DFT results

## Fe2O5Ra2 (space group P4/mmm)
r2SCAN+U results
electron band mass: 0.82 m₀

## rhombohedral BiFeO3 (space group R3c)
r2SCAN+U shifted to the HSE06 gap results
zero-frequency electronic refractive index: 2.47
ε_inf: 6.10
real part of the complex refractive index at 589 nm: 2.61
birefringence in the long-wavelength limit: 0.089
optical birefringence at 589 nm: 0.117
reciprocal dispersive power: 14
observed: size of the birefringence = 0.34 (at 550 nm, optically negative, 297 K, retardation measured on an oblique cut); BiFeO3 (R3c): refractive index = 3.22 (at 600 nm, 298 K, polycrystalline film, graded-index model, spectroscopic ellipsometry)

## ordered SrIn3.5Ga0.5 (space group P-4m2)
r2SCAN results
colour parameter L*: 81
color coordinate a*: 2
CIELAB yellow-blue coordinate b*: -8
C*_ab: 8

## calcium orthovanadate (space group R-3m)
HSE06 results
calculated E_g^dir: 5.28 eV
calculated E_gap with SO coupling: 5.04 eV
observed: Ca3V2O8 (R3c): band gap = 3.55 eV (powder, UV-vis diffuse reflectance)

## AsLaPd2Sb (space group P4/nmm)
r2SCAN results
intensity reflection coefficient at 450 nm: 45 %
intensity reflection coefficient at 550 nm: 47 %
intensity reflection coefficient at 633 nm: 44 %
intensity reflection coefficient at 650 nm: 43 %

## Ac2PmRb3Se6 (space group C2/m)
r2SCAN+rVV10 results
conduction-band density-of-states effective mass: 1.2 m₀
conduction band effective density of states N_c at 300 K: 3.3e+19 cm^-3
energy offset of the second conduction band from the first: 0.31 eV
hole effective mass: 1.2 m₀
hole DOS mass m_dh: 2.0 m₀
N_v at 300 K: 7.3e+19 cm^-3

## Fr3ZnF6 (space group Fm-3m)
r2SCAN results
average partial charge on francium by Bader partitioning: 0.95 e
average partial charge on zinc by Bader partitioning: 1.68 e
average partial charge on fluorine by Bader partitioning: -0.76 e

## C28H32Br2CuN8O2 (space group P-1)
HSE06 results
calculated band-gap energy: 3.98 eV

## AlCuPt2 (space group I4/mmm)
r2SCAN results
stiffness coefficient c11: 305 GPa
stiffness coefficient c12: 169 GPa
stiffness coefficient c13: 187 GPa
stiffness coefficient c33: 261 GPa
stiffness coefficient c44: 102 GPa
stiffness coefficient c66: 118 GPa

## Mg2ScZr4 (space group Cmmm)
r2SCAN results
width of the hyperbolic region: 0.00 eV
average interband contribution to Im(ε) in the 800–2500 nm range: 52

## Ir7Rh2 (space group P-31m)
r2SCAN results
calculated band-gap energy: 0.00 eV

## Pd4Pt3Ti (space group Immm)
r2SCAN results
density of states at the Fermi energy: 0.74 per eV per atom